DFT (PBE) predicts that ordered Cd$_{0.75}$Zn$_{0.25}$Te (space group P3m1) has a volume of 34.6 Å³ per atom.

Measurements on NiCO3 (R-3c) find a volume of 9.05 Å³/atom (diffraction). WC gives NiCO$_3$ (space group R-3c) (opposite spins on successive (10-10) layers) a volume of 8.7 Å³ per atom.

Measurements on unstrained Ge (Fd-3m) find a volume of 22.64 Å³/atom (298 K, diffraction). DFT-LDA predicts that 4H-Ge ((0001) biaxial strain, ε = +1%) has a volume of 22.2 Å³ per atom.

DFT (PBE) predicts that ordered Cs$_{0.5}$Li$_{0.5}$Cl$_{0.5}$Br$_{0.5}$ (space group R3m) (at 1.5 gigapascals) has a volume of 28.7 Å³ per atom.

DFT (PBEsol) gives W2CO (space group P-6m2) a volume of 10.7 Å³ per atom.

MACE-MPA-0 (machine-learned potential) predicts that ordered HfSn$_{0.5}$Si$_{0.5}$O$_4$ (space group Cmm2) ((010) biaxial strain, ε = -1.5%) has a volume of 11.1 Å³ per atom.

PET-OMAD-S+D3(BJ) (machine-learned potential) predicts that MgZn7O8 (space group Pm) (-1.5% uniaxial strain along [001]) has a volume of 11.6 Å³ per atom.

AM05 predicts that ordered VSi$_{1.5}$Ge$_{0.5}$ (space group Amm2) has a volume of 12.9 Å³ per atom.

PET-OMat-S (machine-learned potential) gives Mo$_3$InSe$_3$ (molybdenum indium selenide) (space group P6$_3$/m) (-1.5% strain applied along the [11-20] axis) a volume of 22.8 Å³ per atom.

DFT-LDA gives zinc blende Si$_{0.5}$Ge$_{0.5}$ (remark: doubtful) a volume of 20.7 Å³ per atom.

DFT (PBE) predicts that W4MoN5 (space group Cm) (at 4 GPa) has a volume of 10.2 Å³ per atom.

PBE+U predicts that Eu$_2$Ag$_3$TaN$_4$ (europium silver tantalum nitride) (space group C2/c) has a volume of 18.2 Å³ per atom.

DFT (PBEsol) predicts that Zr$_5$Al$_2$C$_3$ (zirconium aluminum carbide) (space group R-3m) has a volume of 16.2 Å³ per atom.

In the lab, SiC (R3m) shows a volume of 10.33 Å³/atom (diffraction). GFN1-xTB (tight binding) predicts that SiC (space group Imm2) has a volume of 12.1 Å³ per atom.

MACE-MPA-0+D3(BJ) (machine-learned potential) predicts that La$_4$N$_2$S$_3$ (space group Pnnm) (remark: doubtful: it relaxed to a cell whose proportions differ from the given one's by over 8%) has a volume of 22.6 Å³ per atom.

Measurements on SnO (Cmc21) find a volume of 19.88 Å³/atom (diffraction). DFT-LDA predicts that SnO (tin oxide) (space group Cmc2$_1$) (remark: doubtful: it relaxed to a cell whose proportions differ from the given one's by over 8%) has a volume of 16.2 Å³ per atom.